First-principles data

Task: estimate the r²SCAN result for hafnium replacing indium in wolframite-type InVO<sub>4</sub> (P2/c, #13) (1 in 4).
Answer: lattice parameter along the a axis 4.742 Å, b 5.559 Å, c-axis length 4.959 Å, average distance from the dopant site to its 6 nearest neighbors 2.121 Å and change in average atomic volume -0.931 %

Q: What does r²SCAN give for Cu<sub>2</sub>HgSnS<sub>4</sub> (Pmn2<sub>1</sub>, #31)?
A: The lattice parameter along the a axis is 7.854 Å, the b is 6.737 Å, the c-axis length is 6.450 Å, the ρ is 5.592 g/cm3, the ⟨d<sub>NN</sub>⟩ is 2.352 Å and the shortest interatomic distance is 2.299 Å.
In experiments on Cu2HgSnS4 (tetragonal, I-42m), the density is 5.56 g/cm³.

Task: estimate the r²SCAN result for antimony replacing tellurium (site 2 of 2) in ordered HgS<sub>0.25</sub>Te<sub>0.75</sub> (P-4m2, #115) (8.33% Sb).
Answer: lattice parameter along the a axis 4.536 Å, c-axis length 12.85 Å, average distance from the dopant site to its 4 nearest neighbors 2.740 Å and change in average atomic volume -0.072 %

Task: estimate the r²SCAN result for IrAlO<sub>4</sub> (Cmmm, #65).
Answer: lattice parameter along the a axis 6.223 Å, b 6.293 Å, c-axis length 3.011 Å, ρ 7.976 g/cm3, ⟨d<sub>NN</sub>⟩ 1.910 Å and mean Ir–neighbor distance (6 nearest neighbors) 1.946 Å

Task: estimate the r²SCAN result for W substituting for Hf in Mg3Hf2 (R-3m) (1 in 14).
Answer: lattice parameter along the a axis 3.176 Å, c-axis length 38.39 Å, average distance from the dopant site to its 12 nearest neighbors 3.120 Å and change in average atomic volume -1.313 %

Q: What does r²SCAN give for Ag substituting for Pd in TiPdZn2 (F-43m) (1 in 8)?
A: The lattice parameter along the a axis is 6.154 Å, the average distance from the dopant site to its 8 nearest neighbors is 2.692 Å and the change in average atomic volume is 0.602 %.

Task: estimate the r²SCAN result for tin replacing arsenic in CoAsO<sub>4</sub> (Pnc2, #30) (1 in 4).
Answer: lattice parameter along the a axis 4.793 Å, b 4.309 Å, c-axis length 5.321 Å, average distance from the dopant site to its 6 nearest neighbors 2.017 Å and change in average atomic volume 4.275 %

Q: What does HSE give for S substituting for O in a sheet of LaOAt (1 in 8)?
A: The lattice parameter along the a axis is 4.245 Å, the out-of-plane distance between the outermost atoms is 6.505 Å, the average distance from the dopant site to its 4 nearest neighbors is 2.641 Å and the relative variation of the area per atom is 3.598 %.

Task: estimate the r²SCAN result for Mg<sub>3</sub>Zr<sub>2</sub> (R-3m, #166).
Answer: lattice parameter along the a axis 3.225 Å and c-axis length 38.85 Å

Task: estimate the r²SCAN result for carbon replacing germanium (6-fold site) in titanite-type CaGe<sub>2</sub>O<sub>5</sub> (C2/c, #15) (1 in 8).
Answer: lattice parameter along the a axis 6.629 Å, b 8.933 Å, c-axis length 7.280 Å, average distance from the dopant site to its 6 nearest neighbors 1.970 Å and change in average atomic volume 6.040 %

Q: What does r²SCAN give for N substituting for C (site 2 of 3) in HfTi3Mo4C8 (P-1) (1 in 24)?
A: The lattice parameter along the a axis is 5.347 Å, the b is 5.391 Å, the c-axis length is 6.163 Å, the average distance from the dopant site to its 6 nearest neighbors is 2.259 Å and the change in average atomic volume is 0.053 %.

Q: What does r²SCAN give for Al substituting for Co in L12 TaCo3 (Pm-3m) (1 in 24)?
A: The lattice parameter along the a axis is 3.614 Å, the average distance from the dopant site to its 12 nearest neighbors is 2.589 Å and the change in average atomic volume is 1.127 %.

Q: What does HSE give for SrTa<sub>2</sub>V<sub>2</sub>O<sub>11</sub> (Cm, #8)?
A: The lattice parameter along the a axis is 9.536 Å, the b is 5.544 Å and the c-axis length is 9.558 Å.

Task: estimate the r²SCAN result for Se substituting for As in La2AsSb (R-3m) (1 in 7).
Answer: lattice parameter along the a axis 4.498 Å, c-axis length 22.13 Å, average distance from the dopant site to its 6 nearest neighbors 3.176 Å and change in average atomic volume -0.262 %

Q: What does r²SCAN give for SrRh<sub>2</sub>P<sub>2</sub> (P3<sub>2</sub>21, #154)?
A: The lattice parameter along the a axis is 6.732 Å and the c-axis length is 7.057 Å.

Task: estimate the HSE result for germanium replacing boron in LiBaBO<sub>3</sub> (P2<sub>1</sub>/c, #14) (1 in 8).
Answer: lattice parameter along the a axis 6.627 Å, b 7.128 Å, c-axis length 7.629 Å, average distance from the dopant site to its 3 nearest neighbors 1.747 Å and change in average atomic volume 3.663 %

Task: estimate the GGA-PBEsol result for SrUO<sub>4</sub> (R-3m, #166).
Answer: lattice parameter along the a axis 3.891 Å and c-axis length 18.47 Å
As measured, it has a = 3.99, c = 18.37 Å.

Q: What does GGA-PBEsol give for K substituting for La in rhombohedral LaAlO3 (R-3c) (1 in 8)?
A: The lattice parameter along the a axis is 5.344 Å, the c-axis length is 13.07 Å, the average distance from the dopant site to its 12 nearest neighbors is 2.752 Å and the change in average atomic volume is -0.161 %.

Task: estimate the r²SCAN+D3(BJ) result for ZrICl (C2/m, #12).
Answer: lattice parameter along the a axis 14.86 Å, b 3.573 Å, c-axis length 6.392 Å and angle between the a and c axes of the conventional cell 107.1 deg

Task: estimate the HSE result for rhodium replacing germanium in hexagonal GeO<sub>2</sub> (16.7% Rh).
Answer: lattice parameter along the a axis 4.989 Å, c-axis length 5.952 Å, average distance from the dopant site to its 4 nearest neighbors 1.883 Å and change in average atomic volume 0.600 %

Task: estimate the r²SCAN result for CuGe2As3 (Imm2).
Answer: lattice parameter along the a axis 3.970 Å, b 11.83 Å, c-axis length 5.621 Å, ρ 5.453 g/cm3, ⟨d<sub>NN</sub>⟩ 2.376 Å and shortest interatomic distance 2.338 Å

Task: estimate the r²SCAN result for Y<sub>3</sub>AuAl<sub>3</sub>Ge<sub>2</sub> (P31m, #157).
Answer: lattice parameter along the a axis 7.043 Å and c-axis length 4.249 Å

Q: What does GGA-PBEsol give for LiI (P63mc)?
A: The lattice parameter along the a axis is 4.496 Å, the c-axis length is 7.266 Å, the ρ is 3.495 g/cm3, the ⟨d<sub>NN</sub>⟩ is 2.742 Å and the mean Li–neighbor distance (4 nearest neighbors) is 2.744 Å.
In the lab, LiI (Fm-3m) shows a density of 4.06 g/cm³ (activated scintillator). In the lab, LiI (P63mc) shows a = 4.514, c = 7.311 Å (film, X-ray diffraction).

Task: estimate the r²SCAN result for VMo<sub>7</sub> (P4/mmm, #123).
Answer: lattice parameter along the a axis 4.424 Å and c-axis length 6.261 Å

Task: estimate the r²SCAN result for Pd substituting for Pt in FeCo2PtNi4 (P4/mmm) (1 in 4).
Answer: lattice parameter along the a axis 5.033 Å, c-axis length 3.624 Å, average distance from the dopant site to its 12 nearest neighbors 2.544 Å and change in average atomic volume -0.197 %

Q: What does r²SCAN give for strontium replacing magnesium in wurtzite MgTe (P6<sub>3</sub>mc, #186) (1 in 24)?
A: The lattice parameter along the a axis is 4.615 Å, the c-axis length is 7.453 Å, the average distance from the dopant site to its 4 nearest neighbors is 3.167 Å and the change in average atomic volume is 1.657 %.

Task: estimate the r²SCAN result for Ag5Cu2Al7 (P-6m2).
Answer: lattice parameter along the a axis 2.885 Å and c-axis length 30.22 Å

Q: What does r²SCAN give for Y<sub>3</sub>Au<sub>2</sub>Zn<sub>3</sub> (Cmcm, #63)?
A: The lattice parameter along the a axis is 4.453 Å, the b is 10.42 Å, the c-axis length is 14.69 Å, the ρ is 8.352 g/cm3, the ⟨d<sub>NN</sub>⟩ is 2.747 Å and the shortest interatomic distance is 2.520 Å.

Task: estimate the HSE result for Co substituting for Zn in ilmenite-type ZnSnO3 (R-3) (12.5% Co).
Answer: lattice parameter along the a axis 5.293 Å, c-axis length 14.11 Å, average distance from the dopant site to its 6 nearest neighbors 2.158 Å and change in average atomic volume -0.041 %

Q: What does r²SCAN give for Sn substituting for Ga (next to 4 Sb) in In2Ga2AsSb3 (Amm2) (12.5% Sn)?
A: The lattice parameter along the a axis is 4.439 Å, the b is 8.883 Å, the c-axis length is 12.57 Å, the average distance from the dopant site to its 4 nearest neighbors is 2.821 Å and the change in average atomic volume is 2.088 %.

Task: estimate the r²SCAN+D3(BJ) result for Sc substituting for Cu in CuC2N3 (Cmcm) (25% Sc).
Answer: lattice parameter along the a axis 3.317 Å, b 5.549 Å, c-axis length 15.48 Å, average distance from the dopant site to its 2 nearest neighbors 2.151 Å and change in average atomic volume -8.104 %

Q: What does r²SCAN give for Tc<sub>2</sub>P<sub>3</sub> (C2/m, #12)?
A: The lattice parameter along the a axis is 12.34 Å, the b is 3.109 Å and the c-axis length is 9.012 Å.